First-principles data

compound; symmetry; case; measured; theory; remark; result
CO; Pnma; -; -; HSE06; -; computed smallest direct band-gap energy E_g,dir 7.48 eV
ThTe2I2; C2/m; -; -; HSE06; -; computed smallest direct band-gap energy E_g,dir 1.49 eV
Sn2FeCd2MgO8; P222_1; -; -; HSE06; -; atomic volume 12.8 Å^3/atom
Al3VC3; R3m; -; -; PBEsol; -; E_form 0.03 eV/atom
SnIrRh2; Pmmn; -; -; r²SCAN; -; magnetization M 0.00 Bohr magnetons per atom
Al4Fe4Ge; P4/m; -; -; r²SCAN; -; E_form -0.10 eV/atom
Y2Cr2S5; R-3m; -; -; r2SCAN+rVV10; the magnetic order is undecided; magnetization M 0.00 Bohr magnetons per atom
Co4Mn2SiAs; I4_1/amd; -; -; r²SCAN; -; "mass per unit volume 8.23 g cm⁻³; E_compound − E_competing phases 24 meV atom⁻¹; cohesive energy of the solid 4.46 eV/atom; electronic DOS g(E_F) 0.24 per eV per atom"
VO; Pmmn; -; VO (Fm-3m): volume 8.57 Å³/atom (diffraction); HSEsol; -; atomic volume 9.5 Å^3/atom
Mn2Rh3O7(OH); P21/m; -; -; r²SCAN; -; "maximum on-site magnetic moment 2.93 μB; saturation magnetization 0.00 T; Fermi-level spin polarization magnitude 0.00 %; lowest energy among non-FM spin configurations, referenced to FM -141 meV per magnetic atom"
LaMgGaTe4; Pnma; -; -; DD-r2SCANH with spin-orbit coupling; -; computed band gap 1.70 eV
Os2RuO6; Pbcn; (3 1 0) surface; -; r²SCAN; -; electron work function 5.76 eV
AuCuFe2P2; P2_1/m; -; -; r2SCAN+rVV10; -; "maximum on-site magnetic moment 1.16 μB; saturation magnetization 0.04 T; Fermi-level spin polarization magnitude 29 %"
GeSb2Se5; P-1; -; -; r2SCAN+rVV10; -; "mass per unit volume 5.28 g cm⁻³; E_compound − E_competing phases 5 meV atom⁻¹; cohesive energy of the solid 3.18 eV/atom"
Be2Zn3O5; P2_1/c; -; -; r²SCAN; -; E_form -2.11 eV/atom
Bi2O3; Cm; -; "Bi2O3 (P21/c): cohesive energy 1735.6 kJ/mol (298.15 K, enthalpy of atomisation at 298 K); Bi2O3 (α (bismite), P21/c): density 9.371 g/cm³ (298 K, X-ray density)"; r²SCAN; -; "mass per unit volume 9.78 g cm⁻³; E_compound − E_competing phases 48 meV atom⁻¹; cohesive energy of the solid 3.85 eV/atom"
NbSbSe4; P4_122; -; -; r2SCAN+rVV10; -; magnetization M 0.00 Bohr magnetons per atom
Li2FeF4; Pbam; -; -; r2SCANh; the magnetic order is undecided; "maximum on-site magnetic moment 3.42 μB; saturation magnetization 0.00 T; lowest energy among non-FM spin configurations, referenced to FM 0.0 meV per magnetic atom"
Mn4VNb; F-43m; double counting: fixed, bands: r2scan, kelvin: 600; -; r2SCAN+DMFT at 600 K with a fixed double counting, paramagnetic; -; "paramagnetic DMFT band gap 0.0 eV; largest long-lived local moment along one axis in paramagnetic DMFT 0.66 μB; largest equal-time local moment along one axis in DMFT 2.14 μB"
Bi3CrAs; P-1; -; -; r2SCAN+rVV10; -; atomic volume 28.1 Å^3/atom
CuNdO3; R-3c; -; -; r2SCAN+U; -; "mass per unit volume 7.58 g cm⁻³; E_compound − E_competing phases 38 meV atom⁻¹"
MoZn3O6; P31m; -; -; r²SCAN; -; atomic volume 12.7 Å^3/atom
Al6CuPd3Fe2; Immm; -; -; r²SCAN; -; "maximum on-site magnetic moment 1.89 μB; saturation magnetization 0.00 T; Fermi-level spin polarization magnitude 0.00 %; lowest energy among non-FM spin configurations, referenced to FM -30 meV per magnetic atom"
Sr6O14; P-1; -; -; r²SCAN; -; "maximum on-site magnetic moment 0.27 μB; saturation magnetization 0.00 T; lowest energy among non-FM spin configurations, referenced to FM -6 meV per magnetic atom"